First-principles data

Q: What does r²SCAN give for Sr2YAsO6 (R-3)?
A: The calculated max. energy gap near EF is 4.568 eV and the calculated E_LUMO − E_HOMO is 4.568 eV.

Task: estimate the DD-RSH-CAM result for the neutral V_{Gd} defect in GdBiO3 (Cm) (calculated in a cell of 30 atoms) (remark: doubtful).
Answer: calculated max. energy gap near EF 2.115 eV
In the lab, undoped GdBiO3 (fluorite-type cubic, Fm-3m) shows a band gap of 2.25 eV (powder, UV-Vis diffuse reflectance).

Q: What does PBEsol+D3(BJ) give for the neutral Sb_{Al} defect (next to 4 Sb) in ordered AlP0.2Sb0.8 (I-4) (calculated in a cell of 40 atoms)?
A: The calculated max. energy gap near EF is 0.675 eV and the calculated E_LUMO − E_HOMO is 0.234 eV.

Q: What does r²SCAN give for the Ti_{Al} defect (site 1 of 2) in ordered In0.75Al0.25N (Pm) (on 1 of 4 sublattice sites)?
A: The calculated max. energy gap near EF is 0.586 eV and the calculated E_LUMO − E_HOMO is 0.000 eV.

Q: What does HSE give for the neutral V_{As} defect (site 3 of 5) in In2Ga4PAs5 (Cm) (calculated in a cell of 36 atoms)?
A: The calculated max. energy gap near EF is 0.882 eV and the calculated E_LUMO − E_HOMO is 0.000 eV.

Q: What does r²SCANh give for a neutral P-on-As antisite (site 1 of 3) in Ga6PAs5 (R3) (24-atom cell)?
A: The calculated max. energy gap near EF is 1.653 eV and the calculated E_LUMO − E_HOMO is 1.653 eV.

Q: What does DD-r²SCANH give for orthorhombic SiS2?
A: The calculated max. energy gap near EF is 5.269 eV and the calculated E_LUMO − E_HOMO is 5.269 eV.

Task: estimate the AM05 result for ordered ZnS0.5Se0.5 (Pm).
Answer: calculated max. energy gap near EF 1.764 eV and calculated E_LUMO − E_HOMO 1.764 eV

Q: What does optB86b-vdW give for Rb substituting for Sr in SrSiO3 (Pm-3m) (1 in 8)?
A: The calculated max. energy gap near EF is 2.909 eV and the calculated E_LUMO − E_HOMO is 0.000 eV.

Q: What does TASK give for Ba2MgP2 (Ibam)?
A: The calculated max. energy gap near EF is 1.714 eV and the calculated E_LUMO − E_HOMO is 1.714 eV.

Q: What does PBE0 give for the Rh_{Si} defect in chalcopyrite ZnSiP2 (on 1 of 8 sublattice sites)?
A: The calculated max. energy gap near EF is 0.490 eV, the calculated E_LUMO − E_HOMO is 0.000 eV, the cell spin magnetic moment is 1 μB and the maximum atom-resolved spin moment is 0.421 μB.
When undoped ZnSiP2 (chalcopyrite, I-42d) is measured, the band gap is 2.1 eV.

Q: What does DD-RSH-CAM give for the Mg_{Ca} defect in CaWO4 (I4_1/a) (dopant: Mg, 10%)?
A: The calculated max. energy gap near EF is 7.469 eV and the calculated E_LUMO − E_HOMO is 7.469 eV.